Computed values

According to r2SCAN+U, CaV3O8 (space group C2/m) has a compression modulus of 70 GPa.

At the DFT (r2SCAN) level, LuTa7O19 (space group #188) shows a compression modulus of 202 GPa.

According to DFT (r2SCAN), β-iron(III) oxide has a compression modulus of 199 GPa. In the lab, Fe2O3 (R-3c) shows a bulk modulus of 231 GPa (powder, X-ray diffraction under hydrostatic compression below 30 kbar).

According to DFT (r2SCAN), Zr3TiO (space group #221) has a compression modulus of 138 GPa.

According to DFT (r2SCAN), Pd2AuCd8 (space group #71) has a compression modulus of 87 GPa.

According to r2SCAN+U, 6H hexagonal perovskite Ba3Cr2MoO9 has a compression modulus of 140 GPa.

According to DFT (r2SCAN), GdCoC (space group #131) has a compression modulus of 130 GPa.

According to DFT (r2SCAN), Sc6Co2Ge (space group #189) has a compression modulus of 79 GPa.